DFT results

Task: estimate the PBEsol result for Pb3ZrTi2O9 (Pm) (remark: doubtful).
Answer: harmonic mean of the directional hole effective masses 0.513 m₀

Task: estimate the MACE-MPA-0+D3(BJ) (machine-learned potential) result for Cd2HgZn3Te6 (P3m1).
Answer: atomic volume 31.8 Å³ per atom

Task: estimate the LDA result for FeCo3B2 (Fmm2).
Answer: electronic density of states near the Fermi level (within about 0.2 eV) 1.116 states/eV per atom, spin polarization around the Fermi energy -49.45 % and maximum local spin moment 2.010 Bohr magnetons

Task: estimate the PET-MAD-S 1.6 (machine-learned potential) result for Cs3Cl2Br (Immm, #71).
Answer: lowest zone-center optical phonon frequency (negative if imaginary) 37.47 1/cm

Q: What does PBE give for YSc2Ga2N5 (R3m, #160)?
A: The lowest zone-center optical phonon frequency (negative if imaginary) is 71.17 1/cm.

Task: estimate the PBE+D3(BJ) result for BaSiN2 (P3m1) (on the lattice of PbSiN2).
Answer: mean nearest-neighbor separation 1.909 Å and ⟨d⟩ from the Ba site to its 3 NNs 2.382 Å

Q: What does PBEsol give for 14H-SiC (biaxially strained by -3.6% in the (0001) plane)?
A: The energy relative to the unstrained structure is 56.05 meV/atom and the ⟨σ_∥⟩ (tension positive) is -24.78 GPa.

Q: What does PBEsol give for BaAg2SnSe4 (I222, #23) (uniaxially strained by -1.5% along [001])?
A: The energy relative to the unstrained structure is 0.653 meV/atom and the uniaxial normal stress (compression negative) is -0.487 GPa.

Task: estimate the PBE0@PBE result for cubic perovskite PbSnO3.
Answer: computed energy band gap 3.73 eV
In experiments on PbSnO3 (Fd-3m), the band gap is 2.8 eV (powder, UV-vis diffuse reflectance).

Q: What does rev-vdW-DF2 give for SnGeO2 (Cm)?
A: The harmonic mean of the directional hole effective masses is 1.084 m₀.

Q: What does PBEsol give for InGaNAs (R3m, #160) (uniaxially strained by +1.5% along [11-20])?
A: The electronic density of states near the Fermi level (within about 0.2 eV) is 0.298 states/eV per atom, the energy relative to the unstrained structure is 0.771 meV/atom and the uniaxial normal stress (compression negative) is 0.724 GPa.

Task: estimate the PBEsol result for MnN (P6_3mc, #186) (biaxially strained by +2% in the (0001) plane).
Answer: lattice strain Δd/d_0 of the (0001) planes -2.312 %

Q: What does PBE give for ScGa2AlN4 (Cm, #8)?
A: The computed energy band gap is 2.47 eV.

Q: What does SevenNet-0 (machine-learned potential) give for La2CuHfS6 (Fm-3m, #225) (remark: without LO-TO splitting)?
A: The highest-frequency Γ mode without LO–TO splitting is 487 1/cm.

Task: estimate the PET-OMat-S (machine-learned potential) result for WMo3Ir2Pt2 (Pmm2, #25).
Answer: atomic volume 15.2 Å³ per atom

Task: estimate the LDA result for TaCoNiSi2 (I-4m2, #119) (keeping the HfCoNiSi2 lattice).
Answer: computed energy band gap 0.00 eV

Q: What does optB88-vdW give for WSi (Cmmm)?
A: The E_form is 0.30 eV per atom.

Q: What does PBEsol give for Ga6AsSb5 (Cm, #8) (biaxially strained by +1% in the (001) plane)?
A: The atomic volume is 27.9 Å³ per atom.

Task: estimate the PBEsol result for Na2CoGeO4 (Pmn2_1, #31) (biaxially strained by -1% in the (100) plane).
Answer: distance from Ge to its farthest first-shell neighbor 1.790 Å and lattice strain Δd/d_0 of the (100) planes 0.699 %

Q: What does rev-vdW-DF2 give for WMoSe2Te2 (Cm, #8)?
A: The length of lattice vector a is 28.07 Å, the b is 3.417 Å, the lattice parameter c is 5.900 Å, the volumetric mass density is 8.316 g cm⁻³, the mean nearest-neighbor separation is 2.605 Å and the β (conventional cell) is 102.1 deg.

Task: estimate the PBE result for an ultrathin sheet of TaSe2 (remark: without LO-TO splitting).
Answer: highest-frequency Γ mode without LO–TO splitting 252 1/cm

Task: estimate the rev-vdW-DF2 result for SbB5P6 (Amm2, #38).
Answer: atomic volume 17.0 Å³ per atom

Task: estimate the PBEsol result for tetragonal LaC2 (I4/mmm, #139).
Answer: ρλ figure of merit for basal-plane transport 13.86 10⁻¹⁶ Ω m² and bulk resistivity × MFP, c direction 9.753 10⁻¹⁶ Ω m²

Q: What does r2SCAN give for TaVMoO8 (Cm, #8) (biaxially strained by -3% in the (100) plane)?
A: The harmonic mean of the directional hole effective masses is 2.143 m₀, the energy relative to the unstrained structure is 21.94 meV/atom and the ⟨σ_∥⟩ (tension positive) is -9.029 GPa.